HSE12s predicts that Sn2Ir in Fm-3m (+1.5% biaxial strain parallel to (110), zero out-of-plane strain) has a calculated E_g of 0.00 eV. Experiment gives unstrained Sn2Ir (Fm-3m) a band gap of 0 eV (a metal, no gap).
HSE06+D3(BJ) gives C24H16F4I2N2 in P-1 a calculated E_g of 4.16 eV.
PBEsol+D3(BJ) gives MgCaLi2Cl6 in R3 a calculated E_g of 5.76 eV.
DFT-LDA gives CuInHf2O6 in R3 a calculated E_g of 1.09 eV.
HSE06 hybrid DFT gives Al3GaN2As2 in Cm (remark: doubtful) a calculated E_g of 0.33 eV.
PBE0 gives Zr2TiS5Se in Cm (-0.75% biaxial strain parallel to (001)) a calculated E_g of 1.79 eV.
vdW-DF-C09 gives cesium tribromocuprate(II) in I4/mmm (+1.6% [001] uniaxial strain) a calculated E_g of 0.34 eV. Experiment gives unstrained CsCuBr3 (orthorhombic, face-sharing octahedral dimers, C2221) a band gap of 1.8 eV (powder, 300 K, diffuse reflectance UV-Vis).
HSE06 hybrid DFT predicts that Cu6InGe in P4/mmm has a calculated E_g of 0.00 eV.
evGW@r²SCAN gives Mg2NiO3 in P-3m1 a calculated E_g of 6.21 eV.
HSE06@PBE predicts that TaBiBa2O6 in C2/m has a calculated E_g of 3.54 eV. As measured, TaBiBa2O6 (R-3) has a band gap of 3.2 eV (film, 40 nm, optical absorption).
DFT (PBEsol) predicts that LaCo2P in Cmmm (spins alternating (100) planes) has a calculated E_g of 0.00 eV.
GW (G0W0@r²SCAN) predicts that AlGaInSb3 in Cm (-1.5% [001] uniaxial strain) (remark: doubtful: the k-mesh, or the interpolation on it, may be too coarse) has a calculated E_g of 1.14 eV.
GW (G0W0@HSE06) gives B2In3N4P in I-4m2 a calculated E_g of 0.87 eV.
HSE06 hybrid DFT predicts that lutetium disilicate in C2/m (sheared by +2.25% between the [001] and [010] axes) has a calculated E_g of 6.50 eV. Experimentally, unstrained Lu2Si2O7 (C2/m) has an optical gap of 7.15 eV (10 K, exciton peak in synchrotron VUV luminescence excitation).
v2-sregTM gives SnCu2Te3 in Imm2 (under 1 GPa) a calculated E_g of 0.00 eV.
rMS-RPBEl gives GaIn5Sb6 in C222 (+3% biaxial strain parallel to (010), zero out-of-plane strain) a calculated E_g of 0.00 eV.
DFT (PBEsol) predicts that H4MnBi3NS6 in R3 has a calculated E_g of 0.43 eV.
HSEsol gives LiAg2SbSe4 in I-42m a calculated E_g of 1.03 eV.
r²SCAN+SOC predicts that Zn3La4 in R-3 has a calculated E_g of 0.00 eV.
r2SCAN meta-GGA predicts that SnTiCa2PN3 in Pm (-2.4% biaxial strain parallel to (001)) (remark: doubtful: the gap is so narrow that the bands may be crossed or inverted) has a calculated E_g of 0.13 eV.
HSE06 hybrid DFT gives Y2SnTe4 in P-1 (C2/m order) a calculated E_g of 0.89 eV.
RS-DDH gives Zn3Mg3S2Se4 in P3m1 (under 1 GPa) a calculated E_g of 3.13 eV.
HSEsol predicts that Al5GaAs4Sb2 in P3m1 has a calculated E_g of 0.54 eV.
HSE06 hybrid DFT gives K2RbAgCl4 in P2/m a calculated E_g of 4.50 eV.
r2SCAN meta-GGA gives WGeO4 in Pnna (+2% biaxial strain in the (001) plane, other dimensions held) a calculated E_g of 1.63 eV.
HSE06 hybrid DFT predicts that RuNb5 in P4/mmm has a calculated E_g of 0.00 eV.
HSE06@PBE gives Al3GaB2N6 in P3m1 (under 2.5 GPa) a calculated E_g of 5.10 eV.
DFT (PBEsol) predicts that Ru7NiV2Si6 in Fmm2 (-2.25% biaxial strain parallel to (001), zero out-of-plane strain) has a calculated E_g of 0.00 eV.
DFT-LDA gives POF in P2_1 (+1.2% [001] uniaxial strain) a calculated E_g of 3.74 eV.
HSE06 hybrid DFT predicts that Ni3Pd3GeSi5 in P4mm (-1.2% [110] uniaxial strain) has a calculated E_g of 0.00 eV.
HSE03+SOC predicts that Al5Rh2Ti in Cm (+0.8% [001] uniaxial strain) has a calculated E_g of 0.00 eV.
rVV10 gives C4H6O2 in P2_1/c (under 1.5 GPa) a calculated E_g of 4.67 eV.